DFT results

Crystal & Symmetry & Functional & aa component of the lattice thermal conductivity tensor at room temperature (BTE with r2SCAN force constants) [W/m-K] & b-axis lattice thermal conductivity at room temperature from the Boltzmann transport equation with r2SCAN [W/m-K] & c-axis lattice thermal conductivity at room temperature from the Boltzmann transport equation with r2SCAN [W/m-K] & Phonon mean free path at 50% cumulative lattice thermal conductivity at room temperature (BTE, r2SCAN) [nm] & Isotopically pure average lattice thermal conductivity at room temperature (r2SCAN, BTE) [W/m-K] & τ$_{4ph}$⁻¹/τ$_{tot}$⁻¹ for heat-carrying modes (r2SCAN-BTE, T = 300 K) [%] & measured \\
\hline
half-Heusler zirconium nickel stannide & - & r²SCAN & 17.89 & 17.89 & 17.89 & 47.3 & 19.95 & 4.3 & thermal conductivity = 11.4 W/(m K) (295 K, quoted from Shen et al.), thermal conductivity = 11.14 W/(m K) (half-Heusler, 298 K) \\
Mg$_{3}$Se$_{2}$S & Cc & r2SCAN+rVV10 & 13.11 & 11.05 & 12.92 & 130.6 & 12.82 & 10.5 & - \\
CuIn$_{2}$AsTe$_{2}$ & I-4m2 & r2SCAN+rVV10 & 9.80 & 9.80 & 6.61 & 133.4 & 8.82 & 17.8 & - \\
Zn$_{3}$InGaO$_{6}$ & R3m & r²SCAN & 27.89 & 27.89 & 14.35 & 126.5 & 24.32 & 7.0 & - \\